{"compound": "AlV₂", "space_group": "P4₂/mnm", "system": "biaxially strained by -2.4% in the (001) plane", "method": "DFT (PBE)", "a [Å]": 9.167, "c-axis lattice parameter [Å]": 4.849, "ρ [g/cc]": 5.252, "mean nearest-neighbour (NN) spacing [Å]": 2.470, "smallest first-neighbour distance of aluminum [Å]": 2.520, "largest Al–ligand distance in the first coordination shell [Å]": 2.871}
{"compound": "CoNiSn4", "space_group": "P4/mmm", "method": "MACE-MPA-0 (machine-learned potential)", "minimum optical phonon frequency ω_min at the Γ point (imaginary modes negative) [cm^-1]": 65.05}
{"compound": "Sn₃Se₅S", "system": "isolated sheet, ε_biax = +2% in plane", "method": "PBE+D3(BJ)", "remark": "doubtful", "ionization energy [eV]": 6.3}
{"compound": "InAuO₂", "space_group": "R-3m", "system": "under uniaxial strain of -2% in the [11-20] direction", "method": "PET-MAD-S 1.6 (machine-learned potential)", "volume per atom [Å³/atom]": 15}
{"compound": "WTa₄S₈", "space_group": "P-3m1", "method": "DFT (PBE)", "remark": "doubtful: it includes the strain energy of another functional's geometry", "formation enthalpy [eV per atom]": -0.9}
{"compound": "Cu₂La", "space_group": "P6/mmm", "method": "DFT (PBE)", "N(E) within ~0.2 eV of EF [states/eV per atom]": 0.651, "average vF [10⁵ m/s]": 5.165}
{"compound": "PtSTe", "space_group": "P-6m2", "method": "rev-vdW-DF2", "ρ [g/cc]": 9.157, "mean nearest-neighbour (NN) spacing [Å]": 2.607, "a [Å]": 3.627, "c-axis lattice parameter [Å]": 11.29, "average nearest-neighbor distance at the 6-coordinate Pt site [Å]": 2.607}
{"compound": "Sb2Te3", "system": "sheet", "method": "HSE06@PBE", "theoretical energy gap [eV]": 1.1}
{"compound": "Al₂SrGeO₆", "space_group": "P4/mmm", "system": "at 2 GPa", "method": "LDA+SOC", "theoretical energy gap [eV]": 0.0}
{"compound": "L12 InAg₃", "method": "DFT-LDA", "volume per atom [Å³/atom]": 17, "observed": "volume 17.79 Å³/atom (diffraction)"}
{"compound": "TaNb₂TiO₈", "space_group": "Pm", "system": "ε_biax = +1.6% in the (010) plane, all other strains zero", "method": "r2SCAN meta-GGA", "N(E) within ~0.4 eV of EF [states/eV per atom]": 0.475, "E(ε) − E(0) [meV/atom]": 8.024, "mean biaxial stress (tension positive) [GPa]": 7.211}
{"compound": "PdCuNi₂Co₂", "space_group": "P3m1", "method": "DFT (PBE)", "volume per atom [Å³/atom]": 12}
{"compound": "A-type Pr2O3", "space_group": "P-3m1", "system": "-4.5% uniaxial strain along [1-100], other dimensions held", "method": "DFT (PBE)", "mean nearest-neighbour (NN) spacing [Å]": 2.319, "smallest first-neighbour distance of praseodymium [Å]": 2.263, "largest Pr–ligand distance in the first coordination shell [Å]": 2.641}
{"compound": "AlGaO₃", "space_group": "R-3", "system": "under uniaxial strain of +1.2% in the [0001] direction", "method": "HSE06@PBE", "theoretical minimum direct band gap [eV]": 5.513, "observed": "AlGaO3 (alloy, R-3c): band gap 6.45 eV (film, XPS energy-loss onset)"}
{"compound": "TaScLi₂", "space_group": "Pmm2", "method": "DFT (PBE)", "formation enthalpy [eV per atom]": 0.4}
{"compound": "Cd₆PbS₇", "space_group": "R3m", "method": "PET-OMat-S (machine-learned potential)", "remark": "without LO-TO splitting", "top zone-centre optical mode [cm^-1]": 286}